DFT results

HfZr2WCl12 in R-3m | DFT (LDA) | mean atomic volume: 28.3 Å^3/atom
Pb2ZrTiO6 in P4/mmm | DFT (PBE) | mean atomic volume: 13.5 Å^3/atom
Rh | SevenNet-0 (machine-learned potential) | mean atomic volume: 14.3 Å^3/atom [measured: volume 13.75 Å³/atom (diffraction)]
alpha-CsSnI3 in Pm-3m, -0.8% uniaxial strain along [001] | PET-OMAD-S (machine-learned potential) | mean atomic volume: 45.5 Å^3/atom [measured: unstrained CsSnI3 (Pnma): volume 43.59 Å³/atom (300 K, diffraction)]
tetragonal lanthanum scandium aluminum oxide (La₂ScAlO₆) in P4/mcc, tetragonal | SevenNet-0 (machine-learned potential) | mean atomic volume: 12.3 Å^3/atom
hexagonal intermetallic Pd₃Sn in P6̄m2, hexagonal, ε_biax = +1.2% in the (0001) plane | DFT (LDA) | mean atomic volume: 16.4 Å^3/atom [measured: unstrained Pd3Sn (Pm-3m): volume 15.71 Å³/atom (diffraction)]
Hg3Zn2S3Se2 in Cm | Stillinger-Weber (force field) | mean atomic volume: 24.0 Å^3/atom
monoclinic Ge₁₁C₃ in Cm, monoclinic | PET-OMAD-S (machine-learned potential) | mean atomic volume: 17.4 Å^3/atom
hexagonal silver antimonide (Ag₃Sb) in P6̄m2, hexagonal, ε_biax = -2% in the (0001) plane | AM05 | mean atomic volume: 18.8 Å^3/atom [measured: unstrained Ag3Sb (Pmm2): volume 18.69 Å³/atom (diffraction)]
MgCd2Te3 in P3m1 | MACE-MPA-0 (machine-learned potential) | mean atomic volume: 36.1 Å^3/atom
cubic scandium cobalt germanide (Sc₄Co₇Ge₆) in Im3̄m, cubic | DFT (r2SCAN) | mean atomic volume: 13.9 Å^3/atom
rhombohedral PbSiCSn in R3m, rhombohedral | rev-vdW-DF2 | mean atomic volume: 20.0 Å^3/atom
murashkoite (FeP) | PET-OMat-S (machine-learned potential) | mean atomic volume: 11.3 Å^3/atom [measured: volume 11.80 Å³/atom (diffraction)]
hexagonal Cd₂SSe in P6₃mc, hexagonal | DFT (PBE) | mean atomic volume: 28.1 Å^3/atom
monoclinic Ge₂BiSbTe₅ in Cm, monoclinic, ε_biax = -2.25% in the (001) plane | DFT (PBEsol) | mean atomic volume: 29.4 Å^3/atom
TaNbCN in P3m1, +1.5% uniaxial strain along [0001] | DFT (PBEsol) | mean atomic volume: 13.3 Å^3/atom
rhombohedral aluminum gallium oxide (Al₃GaO₆) in R3, rhombohedral, pressurized to 12 GPa | DFT (PBEsol) | mean atomic volume: 8.4 Å^3/atom
Ba2BiTaO6 in P4/mmm, at 4 GPa | TPSS | mean atomic volume: 15.6 Å^3/atom
orthorhombic Ge₂N₂O in Cmc2₁, orthorhombic | SevenNet-0 (machine-learned potential) | mean atomic volume: 14.3 Å^3/atom [measured: volume 13.68 Å³/atom (diffraction)]
beta-GaSe, ε_biax = -1.2% in the (0001) plane | PBE+D3(BJ) | mean atomic volume: 24.2 Å^3/atom [measured: unstrained GaSe (P63/mmc): volume 24.13 Å³/atom (diffraction)]
γ-TaNO | SevenNet-l3i5 (machine-learned potential) | mean atomic volume: 13.8 Å^3/atom [measured: volume 13.51 Å³/atom (diffraction)]
fluorite-type NiSi₂, -4.5% strain applied along the [001] axis | PET-OMAD-S (machine-learned potential) | mean atomic volume: 12.9 Å^3/atom [measured: unstrained NiSi2 (Fm-3m): volume 13.17 Å³/atom (diffraction)]
orthorhombic tantalum molybdenum sulfide (TaMo₃S₈) in Pmm2, orthorhombic | GFN1-xTB (tight binding) (remark: doubtful: it relaxed to a cell whose proportions differ from the given one's by over 8%) | mean atomic volume: 17.4 Å^3/atom
monoclinic magnesium zinc oxide (MgZnO₂) in C2/m, monoclinic | rigid-ion Morse (force field) | mean atomic volume: 9.3 Å^3/atom